1. NbTiGeSi3 in C2, monoclinic: SevenNet-l3i5 (machine-learned potential) formation energy per atom -0.52 eV/atom
2. Zr4CaSrBa2O12 in I4/mmm, tetragonal: GGA-PBEsol formation energy per atom -3.34 eV/atom
3. In5AlP3As3 in Cm, monoclinic: GGA-PBEsol (remark: doubtful: it includes the strain energy of another functional's geometry) formation energy per atom -0.24 eV/atom
4. ordered Zr0.5Ti0.5O2 in P2/c, monoclinic: GGA-PBE formation energy per atom -3.24 eV/atom [experimental value: ZrTiO4 (alloy, Pbcn): formation enthalpy -2024 kJ/mol (298 K, oxide-melt solution calorimetry)]
5. zinc-blende CdS in F-43m: GGA-PBE formation energy per atom -0.63 eV/atom [experimental value: formation enthalpy -148 kJ/mol (give or take 0.022, at 298 K, by oxide melt solution calorimetry)]
6. InSbSeTe2 in R3m, rhombohedral: PET-OMAD-S+D3(BJ) (machine-learned potential) formation energy per atom -0.21 eV/atom
7. PdNi3SiGe3 in Pm, monoclinic: PET-OMat-S (machine-learned potential) formation energy per atom -0.35 eV/atom
8. lanthanum yttrium scandium oxide (LaYSc2O6) in Pmn2_1, orthorhombic: GGA-PBEsol formation energy per atom -3.65 eV/atom
9. Al6As5P in P31m, trigonal: SevenNet-l3i5 (machine-learned potential) formation energy per atom -0.52 eV/atom
10. Ta2Nb3Mo intermetallic in P-3m1, trigonal: DFT-LDA (remark: doubtful: it includes the strain energy of another functional's geometry) formation energy per atom -0.04 eV/atom
11. TaTiPN in I-4m2: PBE+rVV10L (remark: doubtful: it includes the strain energy of another functional's geometry) formation energy per atom -0.80 eV/atom
12. magnesium cadmium gallium oxide (MgCdGa4O8) in F-43m, cubic: SevenNet-l3i5 (machine-learned potential) formation energy per atom -1.87 eV/atom
13. lithium gallium vanadium sulfide (LiGaVS4) in Imma, orthorhombic: MACE-MPA-0 (machine-learned potential) formation energy per atom -0.81 eV/atom
14. In2GaP3 in I-4m2: RPBE (remark: doubtful: it includes the strain energy of another functional's geometry) formation energy per atom -0.27 eV/atom
15. orthorhombic WTe2: rev-vdW-DF2 formation energy per atom -0.08 eV/atom [experimental value: formation enthalpy -38 kJ/mol (single crystal, 298.15 K, fluorine combustion calorimetry)]
16. lanthanum boride (LaB6) in Pm-3m, cubic: DFT-LDA (remark: doubtful: it includes the strain energy of another functional's geometry) formation energy per atom -0.56 eV/atom [experimental value: formation enthalpy -400 kJ/mol (cubic hexaboride)]
17. niobium selenide (NbSe2) in P6_3/mmc, hexagonal: optB88-vdW (remark: doubtful: it includes the strain energy of another functional's geometry) formation energy per atom -0.83 eV/atom
18. Ga4PAs2Sb in Pmm2: r²SCAN (remark: doubtful: it includes the strain energy of another functional's geometry) formation energy per atom -0.38 eV/atom
19. HfPtSi in F-43m: PW91 (remark: doubtful: it includes the strain energy of another functional's geometry) formation energy per atom -1.00 eV/atom
20. Zn3S2Te in R3, rhombohedral: PBE+D2 (remark: doubtful: it includes the strain energy of another functional's geometry) formation energy per atom -0.63 eV/atom
21. Ga3In3Se4Te2 in Cm, monoclinic, two-dimensional crystal, thickness 1 layer: PBE+D3(BJ) formation energy per atom -0.37 eV/atom
22. TaNbC in P3m1: SevenNet-l3i5 (machine-learned potential) formation energy per atom -0.58 eV/atom
23. HfPt3Se8 in P2/m: SevenNet-0 (machine-learned potential) (remark: doubtful: it includes the strain energy of another functional's geometry) formation energy per atom -0.60 eV/atom
24. half-Heusler MnNiSb in F-43m, cubic: SevenNet-l3i5 (machine-learned potential) formation energy per atom -0.24 eV/atom